Compound  Space group  System  Method  Remark  Result  lab value
PtAg3  C2/m, monoclinic  (010) face, 5.7 Å thick film  LDA  -  near-Fermi-level density of states (DOS, window half-width ≈ 0.2 eV) 0.287 states/eV per atom  -
ordered Mg0.5Zn0.5O  P2/m, monoclinic  selenium atom occupying an oxygen lattice site (Se_O) (next to 4 Mg and 2 Zn), sublattice concentration 1/16  MACE-MPA-0+D3(BJ) (machine-learned potential)  doubtful  substitutional energy 6.03 eV  -
ordered Si0.5Ge0.25Sn0.25  Pmm2, orthorhombic  +1.5% (001) epitaxial strain, {001} in tetragonal indexing  PBEsol  -  a-axis lattice constant 4.117 Å; unit-cell edge length b 4.142 Å; unit-cell parameter c 5.709 Å  -
La2Pd3CuAl4  P-4m2, tetragonal  -  rev-vdW-DF2  -  near-Fermi-level density of states (DOS, window half-width ≈ 0.4 eV) 0.736 states/eV per atom  -
Cr2NbMoN4  P3m1, trigonal  -  r2SCAN  -  single-crystal elastic constant C33 797.2 GPa; single-crystal elastic constant C44 222.2 GPa; Poisson's ratio (Voigt–Reuss–Hill average) 0.237; longitudinal wave velocity of the polycrystalline aggregate 9.081 km s⁻¹; S-wave velocity of the polycrystalline material 5.333 km s⁻¹; θ_D from the mean sound velocity 839.2 K  -
SnSi5C2Ge4  P1, triclinic  -  v2-sregTM  -  near-Fermi-level density of states (DOS, window half-width ≈ 0.4 eV) 0.216 states/eV per atom  -
YScPd  P-62m  (10-10) surface, 18.3 Å film  PBEsol  -  vacuum work function 2.89 eV  -
Sn2TiO4  P4_2/mbc, tetragonal  tantalum atom occupying a tin lattice site (Ta_Sn), sublattice concentration 1/8  LDA  -  calculated largest eigenvalue gap in the neighborhood of the Fermi level 0.524 eV; calculated gap between the highest occupied and lowest unoccupied levels 0.000 eV  Sn2TiO4 (P42/mbc): optical gap 1.5 eV (roughly, the onset of the photovoltage, at an unstated temperature, by surface photovoltage spectroscopy, on a powder)